Q: What does PET-MAD-S 1.6 (machine-learned potential) give for TaWRuC (space group P-6m2)?
A: The lowest optical phonon at the zone centre (negative if imaginary) is 42.78 cm⁻¹.

Q: What does EAM (force field) give for WTa2Pt (space group P4/mmm) (remark: doubtful: it relaxed to a cell whose proportions differ from the given one's by over 8%)?
A: The lowest optical phonon at the zone centre (negative if imaginary) is 70.27 cm⁻¹.

Task: estimate the GGA-PBE result for fcc Ca (space group Fm-3m).
Answer: density of states within about 0.4 eV of the Fermi level 1.175 states/eV per atom

Task: estimate the AM05 result for Na2MoO4 (space group Fd-3m).
Answer: volume 14 Å³ per atom
When it is measured, the volume is 13.50 Å³/atom (298 K, diffraction).

Q: What does GGA-PBE give for TiNbGe (space group P3m1)?
A: The density of states within about 0.2 eV of the Fermi level is 0.787 states/eV per atom and the mean Fermi velocity is 2.878 10⁵ m/s.

Q: What does GGA-PBEsol give for Ca3SiN (space group Pm-3m) (remark: doubtful)?
A: The electron-phonon coupling constant λ is 0.397.

Task: estimate the GGA-PBEsol result for rutile IrO2 ((001)-plane biaxial strain: +1.2%).
Answer: resistivity times mean free path, ρλ (along c) 15.96 10⁻¹⁶ Ω m², energy relative to the unstrained cell 4.363 meV/atom and mean in-plane stress, positive in tension 5.374 GPa

Task: estimate the GGA-PBEsol result for NaCl-type SrS ((111)-plane biaxial strain: +3%).
Answer: lowest optical phonon at the zone centre (negative if imaginary) 166.1 cm⁻¹, mean electronic relative permittivity 4.788, mean lattice thermal conductivity at 300 K 9.015 W/(m K), lattice thermal conductivity across the c axis at 300 K 8.791 W/(m K), lattice thermal conductivity along the c axis at 300 K 9.463 W/(m K) and mean lattice thermal conductivity at 300 K with a single isotope of each element 9.069 W/(m K)
Measurements on unstrained SrS (rock-salt, Fm-3m) find an electronic permittivity of 4.4.